[HSE06] GeTe (Pnma): calculated band gap = 0.64 eV [experiment: GeTe (amorphous): optical gap 0.7 eV (298 K, Tauc extrapolation, optical absorption)]
[r²SCAN+rVV10] post-perovskite CaIrO3: calculated band gap = 0.00 eV [experiment: band gap 0.34 eV (post-perovskite, resistivity)]
[HSE06] CaGaCH (P4/nmm): calculated band gap = 1.62 eV
[HSE06] sodium lithium tungsten oxide Na3LiW2O8 (P1): calculated band gap = 5.42 eV